Computed values

In the lab, Fe0.75Co0.25 (alloy, Im-3m) shows a saturation moment per atom of 2.45 μB (magnetization). With rev-vdW-DF2, we obtain for Fe$_{3}$Co in P2/m a total magnetic moment per atom of 2.29 μ_B/atom. Calculations on Ba$_{3}$Fe$_{2}$PbO$_{9}$ in P-3m1 with DFT-PBEsol yield a total magnetic moment per atom of 0.51 μ_B/atom. Calculations on MoAl2SbO8 in Cmmm with DFT-HSE06 (remark: not the ground state) yield a total magnetic moment per atom of 0.08 μ_B/atom. With r2SCAN-L, we obtain for MnCN$_{2}$ (manganese(II) carbodiimide) in P6$_{3}$/mmc (remark: not the ground state) a total magnetic moment per atom of 1.25 μ_B/atom. With LAK, we obtain for LuMn$_{2}$B$_{6}$ in Immm a total magnetic moment per atom of 0.44 μ_B/atom. With r2SCAN+rVV10, we obtain for CoPtBr$_{6}$ in C2/m ((001)-layered antiferromagnetic order) a total magnetic moment per atom of 0.00 μ_B/atom. Calculations on Nb$_{3}$Co$_{2}$Al$_{3}$ in P-62m with DFT-r2SCAN yield a total magnetic moment per atom of 0.28 μ_B/atom. With DFT-HSE06, we obtain for Co$_{2}$P$_{2}$O$_{7}$ (cobalt(II) pyrophosphate) in P2$_{1}$/c a total magnetic moment per atom of 0.55 μ_B/atom.